First-principles data

crystal  symmetry  system  lab value  method  remark  result
AgNaClBr  #160  ε_biax = +1% in the (0001) plane  -  DFT-PBE  without LO-TO splitting  maximum zone-center phonon frequency (no LO-TO splitting) 152 1/cm
ZrSSe  -  sheet  -  DFT (LDA)  -  E_vac − E_CBM 5.45 eV
Pt2PdCo3  #156  -  -  revPBE  -  magnetization M 1.08 μ_B/atom
TaAlPb2O6  #123  -  -  SevenNet-l3i5 (machine-learned potential)  -  shear modulus (VRH average) 95.13 GPa; modulus of elasticity (Hill average) 240.7 GPa; C11 313.1 GPa; C12 104.1 GPa; C13 112.3 GPa; C33 259.7 GPa
WMoSi4  P4/mmm  -1% uniaxial strain along [110]  -  DFT-PBE  -  density of states within about 0.2 eV of the Fermi energy 0.086 states/eV per atom
ScInGa2O6  R3  -3.6% uniaxial strain along [1-100], other dimensions held  -  DFT-PBEsol  doubtful  orientationally averaged effective hole mass (harmonic average) 1.832 m_0
Zn5HgSeTe5  #156  -  -  Stillinger-Weber (force field)  -  lowest ω_opt(Γ) (< 0 if imaginary) 26.38 1/cm
β-quartz GeO2  -  -  GeO2 (P42/mnm): volume = 9.20 Å³/atom (diffraction)  MS2  -  V/N 16.9 A^3/atom